{"formula": "MgRh3V2", "sg": "P4/mmm", "xc": "PET-OMat-S (machine-learned potential)", "incompressibility [GPa]": 152}
{"formula": "AgF6KTi", "sg": "P312", "xc": "DFT-r2SCAN", "lattice constant a [Å]": 5.915, "D_calc [g/cc]": 3.311, "mean nearest-neighbour distance [Å]": 2.030}
{"formula": "ZrPtS4", "sg": "Cm", "xc": "r2SCAN+D3(BJ)", "N(E) within ~0.2 eV of EF [states/eV per atom]": 0.290}
{"formula": "FeO4Ta", "sg": "I-4m2", "xc": "r2SCAN0", "highest spin moment of any atom [μ_B]": 4.250, "lab value": "FeO4Ta (P42/mnm): ordered moment 2.96 μB (for Fe, 77 K)"}
{"formula": "CdTe2Zn", "sg": "Pmc21", "case": "[100], [001] shear strain component = +4.5%", "xc": "PBE0", "computed lowest direct bandgap [eV]": 2.411}
{"formula": "TiNb2TaC4", "sg": "Pmm2", "xc": "PET-OMat-S (machine-learned potential)", "incompressibility [GPa]": 288}
{"formula": "AlBN2", "sg": "Cm", "case": "under biaxial strain of +0.5% in the (010) plane", "xc": "r2SCAN+rVV10", "computed lowest direct bandgap [eV]": 3.336}
{"formula": "Al3GaN3P", "sg": "Cm", "xc": "PET-MAD-S 1.6 (machine-learned potential)", "mean atomic volume [A^3/atom]": 13}
{"formula": "Hg2S2Se3Zn3", "sg": "R3m", "xc": "r2SCAN+rVV10+SOC", "remark": "doubtful: it includes the strain energy of another functional's geometry", "formation energy per atom [eV/atom]": -0.6}
{"formula": "W2IrRh", "sg": "I4/mmm", "xc": "MACE-MPA-0 (machine-learned potential)", "elastic constant C44 [GPa]": 204.0, "Poisson's ratio (Voigt–Reuss–Hill average)": 0.264, "polycrystalline longitudinal sound velocity [km s⁻¹]": 5.691, "transverse elastic wave velocity in the polycrystal [km s⁻¹]": 3.222, "elastic Debye temperature θD [K]": 432.5}
{"formula": "white P", "sg": "P-1", "xc": "PET-MAD-S 1.6+D3(BJ) (machine-learned potential)", "remark": "without LO-TO splitting", "highest optical phonon frequency at Γ [cm⁻¹]": 621, "lab value": "P (orthorhombic A17 black phosphorus, Cmce): highest zone-centre phonon 467 cm⁻¹ (Raman)"}
{"formula": "Br4CsInRb2", "sg": "P2/m", "xc": "PET-OMat-S (machine-learned potential)", "formation energy per atom [eV/atom]": -1.6}
{"formula": "AuLaPd2", "sg": "R3m", "case": "lattice fixed to that of LaAuCu2", "xc": "DFT-HSE06", "softest optical mode frequency at q = 0 (negative if unstable) [cm⁻¹]": 43.67}
{"formula": "VZr2S3Se3", "sg": "P3m1", "xc": "LAK", "net magnetic moment μ [Bohr magnetons per atom]": 0.1}
{"formula": "BaP", "sg": "C2/m", "xc": "DFT-PBEsol", "remark": "without LO-TO splitting", "highest optical phonon frequency at Γ [cm⁻¹]": 412}
{"formula": "Mo3W5", "sg": "Pmm2", "xc": "DFT-PBEsol", "mean atomic volume [A^3/atom]": 16}
{"formula": "LiInMn2Sn2", "sg": "Imma", "xc": "DFT-r2SCAN", "remark": "doubtful: two programs disagree under PBEsol", "N(E) within ~0.4 eV of EF [states/eV per atom]": 0.454}
{"formula": "RbK4AuSb2", "sg": "R-3m", "xc": "DFT-HSE06", "computed energy gap [eV]": 1.4}
{"formula": "Ba2BiO6Sc", "sg": "R-3", "xc": "mBEEF", "mean atomic volume [A^3/atom]": 15}
{"formula": "BaNiO3", "sg": "P63mc", "case": "under uniaxial strain of +2.4% in the [1-100] direction, other dimensions fixed", "xc": "DFT-PBEsol", "remark": "doubtful: the cells may differ in a second way, such as a distortion that only some of them made, so their differences needn't come from the stated change", "softest optical mode frequency at q = 0 (negative if unstable) [cm⁻¹]": -36.01, "mean electronic dielectric constant ε∞": 6.213}
{"formula": "Cd2SeTe", "sg": "R3m", "case": "-2% uniaxial strain parallel to [0001]", "xc": "CHGNet 0.3.0+D3(BJ) (machine-learned potential)", "mean atomic volume [A^3/atom]": 31}
{"formula": "face-centered cubic Pd", "xc": "DFT-r2SCAN", "mean atomic volume [A^3/atom]": 15, "lab value": "volume 14.71 Å³/atom (diffraction)"}
{"formula": "Mn3Si", "sg": "Fm-3m", "case": "-3.6% uniaxial strain parallel to [001]", "xc": "AM05+SOC", "N(E) within ~0.2 eV of EF [states/eV per atom]": 1.105, "highest spin moment of any atom [μ_B]": 2.100, "maximum absolute site-resolved orbital moment m_orb [μ_B]": 0.012, "lab value": "unstrained Mn3Si (Heusler type, Fm-3m): ordered moment 2 μB (for Mn, Mn I site, approximate)"}
{"formula": "Al3Nb2Pt", "sg": "P3m1", "xc": "r2SCAN+SOC", "mean atomic volume [A^3/atom]": 16}